Compound, Space group, Case, Method, Remark, Result, measured
LaAg3Si2, P6/mmm, on the lattice of LaRu3Si2, GGA-PBE, -, "mean distance to the closest neighbouring atom 2.581 Å; ⟨d_NN⟩ (Ag site, 4-fold coordination) 2.440 Å", -
cubic perovskite MoO3Pb, No. 221, at p = 6 GPa, GGA-PBEsol, -, length of lattice vector a 3.939 Å; density ρ 9.542 g/cm^3; mean distance to the closest neighbouring atom 2.133 Å; shortest bond length from O to its first coordination sphere 1.969 Å; d_max from O to its first coordination shell 1.969 Å; ΔV/V_0 -2.683 %, MoO3Pb (Pm-3m) at ambient pressure: a = 3.999 Å (neutron powder diffraction at room temperature)
Cu10ScSr, No. 191, -, GGA-PBE, -, theoretical E_g 0.00 eV, -
KMgSb, No. 129, -3% biaxial strain parallel to (110), LDA, doubtful, hole conductivity effective mass (directional harmonic mean) 0.510 mₑ, -
wurtzite CSi, -, under uniaxial strain of -0.5% in the [0001] direction, rSCAN, -, hole conductivity effective mass (directional harmonic mean) 0.750 mₑ, "unstrained CSi (4H, P63mc): hole mass = 1 m_e (density-of-states)"
C4HfNbTa2, No. 160, -, LDA, -, ΔE_f -0.82 eV atom⁻¹, -
BaCd2P2, P-3m1, +1% biaxial strain in the (11-20) plane, PBE0, -, theoretical E_g 1.81 eV, "unstrained BaCd2P2 (P-3m1): band gap = 1.46 eV (powder, photoluminescence)"
In2NP, No. 115, -, PET-OMAD-S (machine-learned potential), -, ΔE_f 0.03 eV atom⁻¹, -